Calculated properties

crystal, space group, case, experiment, functional, remark, result
As2Nb5Si, C2/c, "neutral As antisite on the Si site, 32-atom supercell, referenced to the pure elements", -, r²SCAN+SOC, doubtful: it includes the strain energy of another functional's geometry, formation energy 0.9 eV
MgSe, R3m, "I substituting for Se (site 3 of 3), 1 in 12", -, r²SCAN+D3(BJ), -, net spin moment of the cell 1 μB; largest spin moment on one atom 0.030 μB
YScGa2N4, P2/m, "neutral N vacancy (next to 3 Ga, 1 Sc and 2 Y), 32-atom cell", -, HSE06, -, calculated widest gap near the Fermi level 0.888 eV; calculated gap between filled and empty levels 0.549 eV; net spin moment of the cell 1 μB; largest spin moment on one atom 0.103 μB
GaIrLaY, Amm2, -, -, r²SCAN+SOC, -, calculated band gap 0.0 eV
Cu2Hf3Rh, P4/mmm, -, -, PET-OMAD-S (machine-learned potential), -, volume 17 Å³ per atom
Mg14NbCu, P-6m2, "neutral H interstitial, 48-atom cell", -, rev-vdW-DF2, -, density of states within about 0.4 eV of the Fermi level 0.429 states/eV per atom
(1 0 0)-oriented AgLaNiSi2 surface, P4/nmm, 6.3 Å thick film, -, LDA, doubtful: it includes the strain energy of another functional's geometry, surface energy 1.7 J/m²
(11-20)-oriented CoNi2Si4V2 surface, P3m1, 3.8 Å thick film, -, BLYP, -, density of states within about 0.2 eV of the Fermi level 0.757 states/eV per atom; spin polarisation near the Fermi level 32.52 %; largest spin moment on one atom 2.356 μB
Al5Cu7Zr, Cm, "substitutional Zn on the Al site (next to 5 Al, 8 Cu and 1 Zr), substituted fraction x = 1/10", -, PBEsol, -, substitution energy 0.5 eV
As5BGa2In2, Cm, "neutral In self-interstitial, 50-atom supercell, referenced to the pure elements", -, MACE-MPA-0 (machine-learned potential), -, formation energy 1.1 eV
PdRhSc2, Immm, -, -, PBEsol, -, bulk modulus 138 GPa
Ag2Au2La, I4/mmm, -, -, r2SCAN, -, volume 22 Å³ per atom
Al4AsIn2N5, P3m1, "substitutional Er on the In site (site 2 of 2), substituted fraction x = 1/8", -, PBEsol, -, calculated gap between filled and empty levels 0.000 eV
chalcopyrite copper gallium telluride, -, "substitutional Fe on the Cu site, substituted fraction x = 1/8", undoped CuGaTe2 (I-42d): band gap = 1.24 eV (at about 300 K), evGW0@r²SCAN, doubtful, calculated widest gap near the Fermi level 0.549 eV; calculated gap between filled and empty levels 0.085 eV
Ba2CdO6Po, Fm-3m, -, -, r²SCAN0, doubtful, calculated widest gap near the Fermi level 2.235 eV
Pd3Se2, R3, "S substituting for Se, 1 in 14", -, PBEsol, -, substitution energy 0.1 eV
Fe2Co3PdPt, Cm, -, -, PBEsol, -, mean distance from Pt to its 12 nearest neighbours 2.598 Å; mean distance from Pd to its 12 nearest neighbours 2.598 Å
(1 0 1)-oriented CoIn2 surface, I4/mcm, 10.5 Å thick film, -, LDA, doubtful: it includes the strain energy of another functional's geometry, surface energy 1.1 J/m²
MoO12Y6, R-3, "substitutional La on the Y site, substituted fraction x = 1/12", -, r2SCAN, -, substitution energy 0.7 eV
hexagonal ZnIn2S4, P-3m1, "As substituting for S (site 1 of 4), 1 in 24", -, r2SCAN, "doubtful: the moment doesn't fit the electron count, so bands are partly filled on this k-mesh", net spin moment of the cell 0.843 μB; largest spin moment on one atom 0.150 μB
As2K3Na2Rb, P3m1, -, -, PET-OMat-S (machine-learned potential), -, shear modulus (Hill average) 8.66 GPa; Young's modulus (Hill average) 21.52 GPa; elastic constant C11 30.31 GPa; elastic constant C12 10.85 GPa; elastic constant C13 7.92 GPa; elastic constant C33 17.09 GPa
Ca2Rh4NiB4, Fmmm, -, -, r2SCAN, -, lattice constant a 5.481 Å; lattice constant b 9.314 Å; lattice constant c 11.23 Å
La6GeBi2Te3, C2/m, -, -, r2SCAN, -, density of states within about 0.4 eV of the Fermi level 0.376 states/eV per atom
(0 1 0)-oriented Ir3Ti4 surface, P-1, 11.5 Å thick film, -, HSE06, -, calculated band gap 0.0 eV
lutetium trihydride, P-3c1, "neutral O at an interstitial site, simulation box of 24 atoms", -, CAM-B3LYP, -, calculated widest gap near the Fermi level 4.526 eV; calculated gap between filled and empty levels 4.526 eV
(0001)-oriented In2Pd4Ti3 surface, P-3m1, 8.5 Å thick film, -, r2SCAN, -, surface energy 1.9 J/m²
CsH8Pd2Rb3, P-4, -, -, SevenNet-l3i5 (machine-learned potential), -, shear modulus (Hill average) 5.11 GPa; Young's modulus (Hill average) 13.62 GPa; highest zone-centre vibration of the computed cell 1909 cm⁻¹; energy of mixing from Cs2PdH4 and Rb2PdH4 in the P42/mnm structure 2.517 meV/atom; Poisson's ratio (Hill average) 0.333; longitudinal speed of sound in a polycrystal 2.531 km/s
(11-20)-oriented CdMgSeTe surface, R3m, 11.0 Å thick film, -, r2SCAN, -, electron affinity 3.5 eV
LaIr2GeSi, I4mm, "(100) surface, 8.3 Å film", -, HSE06, -, calculated band gap 0.0 eV
(0 0 1)-oriented AgSr4 surface, I4/m, 4.0 Å thick film, -, HSE06, -, ionization potential 2.9 eV
(1 0 0)-oriented BeBr4Cu2 surface, I-42m, 14.0 Å thick film, -, HSE06, -, mean distance to the nearest neighbour 2.255 Å; distance between the film's outermost nuclei 14.27 Å; shortest distance between two atoms 2.136 Å
Ta2Nb2Mn, I4/mmm, "(110) surface, 8.9 Å film", -, PBEsol, -, calculated band gap 0.0 eV